With r2SCAN+rVV10 shifted to the HSE06 gap, we obtain for rhombohedral PbTl₆Cl₈ in R-3, No. 148 a static refractive index n(0) of 2.10, an electronic part of the relative permittivity (ε_el) of 4.39, a refractive index n (λ = 589 nm) of 2.18, a long-wavelength birefringence of 0.012, a birefringence at 589 nm of 0.018 and an Abbe no. of 17.

Calculations on monoclinic La₂SrF₈ in Cm, No. 8 with r2SCAN shifted to the HSE06 gap yield a static refractive index n(0) of 1.54, an electronic part of the relative permittivity (ε_el) of 2.37, a refractive index n (λ = 589 nm) of 1.55, a long-wavelength birefringence of 0.038, a birefringence at 589 nm of 0.039 and an Abbe no. of 92.

With r2SCAN+rVV10 shifted to the HSE06 gap, we obtain for monoclinic C₅H₅CdIN₆O in P2₁/c, No. 14 a static refractive index n(0) of 1.77, an electronic part of the relative permittivity (ε_el) of 3.14, a refractive index n (λ = 589 nm) of 1.83, a long-wavelength birefringence of 0.233, a birefringence at 589 nm of 0.272 and an Abbe no. of 18.

Calculations on Sn4SiTe6 in Cc with r2SCAN+rVV10 shifted to the HSE06 gap yield a static refractive index n(0) of 3.86, an electronic part of the relative permittivity (ε_el) of 14.9, a refractive index n (λ = 589 nm) of 3.93, a long-wavelength birefringence of 0.842, a birefringence at 589 nm of 0.415 and a direct optical absorption onset E_onset at 1 μm⁻¹ of 1.09 eV.

With r2SCAN shifted to the HSE06 gap, we obtain for tetragonal Ti₂Sc₂O₅S₂ in I4/mmm, No. 139 a static refractive index n(0) of 2.56, an electronic part of the relative permittivity (ε_el) of 6.57, a refractive index n (λ = 589 nm) of 2.74, a long-wavelength birefringence of 0.007, a birefringence at 589 nm of 0.025 and a direct optical absorption onset E_onset at 1 μm⁻¹ of 2.74 eV.

With r2SCAN+rVV10 shifted to the HSE06 gap, we obtain for monoclinic C₁₄H₈CuN₄S₂ in C2/c, No. 15 a static refractive index n(0) of 1.90, an electronic part of the relative permittivity (ε_el) of 3.61, a refractive index n (λ = 589 nm) of 1.96, a long-wavelength birefringence of 0.590, a birefringence at 589 nm of 0.655 and an Abbe no. of 19.

With r2SCAN+rVV10 shifted to the HSE06 gap, we obtain for orthorhombic ZrI₂Cl in Amm2, No. 38 a static refractive index n(0) of 2.87, an electronic part of the relative permittivity (ε_el) of 8.24, a long-wavelength birefringence of 1.760, a birefringence at 589 nm of 1.527, a direct optical absorption onset E_onset at 1 μm⁻¹ of 0.95 eV and a calculated absorption threshold measured from the band-gap energy of 0.20 eV.

Calculations on Ag3BO3 in R-3c with r2SCAN shifted to the HSE06 gap yield a static refractive index n(0) of 2.15, an electronic part of the relative permittivity (ε_el) of 4.61, a refractive index n (λ = 589 nm) of 2.24, a long-wavelength birefringence of 0.115, a birefringence at 589 nm of 0.132 and a direct optical absorption onset E_onset at 1 μm⁻¹ of 3.08 eV.

With r2SCAN shifted to the HSE06 gap, we obtain for orthorhombic strontium thioaluminate in Fddd, No. 70 a static refractive index n(0) of 2.08, an electronic part of the relative permittivity (ε_el) of 4.34, a refractive index n (λ = 589 nm) of 2.14, a long-wavelength birefringence of 0.061, a birefringence at 589 nm of 0.069 and an Abbe no. of 26.

With r2SCAN shifted to the HSE06 gap, we obtain for Mn3Si2Se6 in P-31c a static refractive index n(0) of 2.67, an electronic part of the relative permittivity (ε_el) of 7.11, a refractive index n (λ = 589 nm) of 2.88, a long-wavelength birefringence of 0.180, a birefringence at 589 nm of 0.215 and a direct optical absorption onset E_onset at 1 μm⁻¹ of 2.62 eV.

Calculations on orthorhombic Pt₃Ta₂S₈ in Pbam, No. 55 with r2SCAN shifted to the HSE06 gap yield a static refractive index n(0) of 3.28, an electronic part of the relative permittivity (ε_el) of 10.8, a refractive index n (λ = 589 nm) of 3.47, a long-wavelength birefringence of 0.160, a birefringence at 589 nm of 0.906 and a direct optical absorption onset E_onset at 1 μm⁻¹ of 1.47 eV.

With r2SCAN+rVV10 shifted to the HSE06 gap, we obtain for monoclinic EuRbPS₄ in P2₁/m, No. 11 a static refractive index n(0) of 2.08, an electronic part of the relative permittivity (ε_el) of 4.34, a refractive index n (λ = 589 nm) of 2.21, a long-wavelength birefringence of 0.082, a birefringence at 589 nm of 0.139 and a direct optical absorption onset E_onset at 1 μm⁻¹ of 2.33 eV.

Calculations on Au(AsF6)2 in P-1 with r2SCAN+rVV10 shifted to the HSE06 gap yield a static refractive index n(0) of 1.54, an electronic part of the relative permittivity (ε_el) of 2.36, a refractive index n (λ = 589 nm) of 1.55, a long-wavelength birefringence of 0.067, a birefringence at 589 nm of 0.077 and an Abbe no. of 40.

With r2SCAN shifted to the HSE06 gap, we obtain for Ca3(PO4)2 in R-3m a static refractive index n(0) of 1.72, an electronic part of the relative permittivity (ε_el) of 2.94, a refractive index n (λ = 589 nm) of 1.73, a long-wavelength birefringence of 0.016, a birefringence at 589 nm of 0.016 and an Abbe no. of 71. As measured, it has a refractive index of 1.701 (at 589 nm, in the basal plane, immersion method). As measured, Ca3(PO4)2 (α, P21/c) has a size of the birefringence of 0.003.

With r2SCAN+rVV10 shifted to the HSE06 gap, we obtain for orthorhombic CdC₁₀N₂H₈Br₂ in Cmmm, No. 65 a static refractive index n(0) of 1.86, an electronic part of the relative permittivity (ε_el) of 3.47, a refractive index n (λ = 589 nm) of 1.92, a long-wavelength birefringence of 0.345, a birefringence at 589 nm of 0.407 and an Abbe no. of 18.

With r2SCAN+rVV10 shifted to the HSE06 gap, we obtain for monoclinic PdCdH₂F₈ in C2/m, No. 12 a static refractive index n(0) of 1.62, an electronic part of the relative permittivity (ε_el) of 2.64, a refractive index n (λ = 589 nm) of 1.65, a long-wavelength birefringence of 0.126, a birefringence at 589 nm of 0.134 and an Abbe no. of 33.

Calculations on triclinic MnLaN₃ in P-1, No. 2 with r2SCAN shifted to the HSE06 gap yield a static refractive index n(0) of 3.23, an electronic part of the relative permittivity (ε_el) of 10.4, a refractive index n (λ = 589 nm) of 3.92, a long-wavelength birefringence of 1.124, a birefringence at 589 nm of 2.302 and a direct optical absorption onset E_onset at 1 μm⁻¹ of 1.60 eV.

Calculations on mullite-type Al₂Ga₂Bi₂O₉ with r2SCAN shifted to the HSE06 gap yield a static refractive index n(0) of 2.00, an electronic part of the relative permittivity (ε_el) of 3.99, a refractive index n (λ = 589 nm) of 2.04, a long-wavelength birefringence of 0.045, a birefringence at 589 nm of 0.045 and an Abbe no. of 29.

Calculations on C14H11Br2N3O2 in P-1 with r2SCAN+rVV10 shifted to the HSE06 gap yield a static refractive index n(0) of 1.82, an electronic part of the relative permittivity (ε_el) of 3.30, a refractive index n (λ = 589 nm) of 1.89, a long-wavelength birefringence of 0.330, a birefringence at 589 nm of 0.412 and an Abbe no. of 14.

With r2SCAN+U shifted to the HSE06 gap, we obtain for monoclinic RhFeNa₂O₄ in P2/m, No. 10 a static refractive index n(0) of 2.18, an electronic part of the relative permittivity (ε_el) of 4.73, a refractive index n (λ = 589 nm) of 2.31, a long-wavelength birefringence of 0.294, a birefringence at 589 nm of 0.430 and a direct optical absorption onset E_onset at 1 μm⁻¹ of 2.34 eV.

With r2SCAN+rVV10 shifted to the HSE06 gap, we obtain for Cd[B(OH)4]2·2H2O in P2/c a static refractive index n(0) of 1.56, an electronic part of the relative permittivity (ε_el) of 2.43, a refractive index n (λ = 589 nm) of 1.57, a long-wavelength birefringence of 0.008, a birefringence at 589 nm of 0.008 and an Abbe no. of 81.

Calculations on Li2ScInCl6 in R-3 with r2SCAN+rVV10 shifted to the HSE06 gap yield a static refractive index n(0) of 1.81, an electronic part of the relative permittivity (ε_el) of 3.26, a refractive index n (λ = 589 nm) of 1.86, a long-wavelength birefringence of 0.047, a birefringence at 589 nm of 0.056 and an Abbe no. of 22.

With r2SCAN+rVV10 shifted to the HSE06 gap, we obtain for anti-K2NiF4-type Ca₄Sb₂O a static refractive index n(0) of 2.76, an electronic part of the relative permittivity (ε_el) of 7.63, a refractive index n (λ = 589 nm) of 3.24, a long-wavelength birefringence of 0.090, a birefringence at 589 nm of 0.175 and a direct optical absorption onset E_onset at 1 μm⁻¹ of 1.84 eV.

With r2SCAN shifted to the HSE06 gap, we obtain for CuU2Si2O10(OH)2·6H2O in P-1 a static refractive index n(0) of 1.65, an electronic part of the relative permittivity (ε_el) of 2.74, a refractive index n (λ = 589 nm) of 1.68, a long-wavelength birefringence of 0.077, a birefringence at 589 nm of 0.069 and an Abbe no. of 41.